{"compound": "InBP2", "space_group": "#115", "method": "DFT (PBEsol)", "elastic constant C33 [GPa]": 201.3, "elastic constant C44 [GPa]": 69.90, "Poisson's ratio (Hill average)": 0.267, "Vickers hardness (empirical estimate) [GPa]": 8.408, "longitudinal speed of sound in a polycrystal [km/s]": 6.276, "transverse speed of sound in a polycrystal [km/s]": 3.540}
{"compound": "GeSi3", "space_group": "#31", "system": "-1.5% biaxial strain in the (001) plane", "method": "GFN1-xTB (tight binding)", "remark": "without LO-TO splitting", "highest zone-center phonon [cm-1]": 453, "lab value": "Si0.75Ge0.25 (diamond-type random alloy, Fd-3m): highest zone-centre phonon 502 cm⁻¹ (film, 300 K, Raman scattering)"}
{"compound": "Al6Cu4CoIr", "space_group": "#10", "method": "DFT-LDA", "volume [Å³/atom]": 13.2}
{"compound": "Cr2PBr2I", "space_group": "#25", "system": "spins ferromagnetic", "method": "r2SCAN+rVV10", "density of states within about 0.2 eV of the Fermi level [states/eV per atom]": 0.262, "spin polarisation near the Fermi level [%]": 100, "largest spin moment on one atom [μB]": 3.433}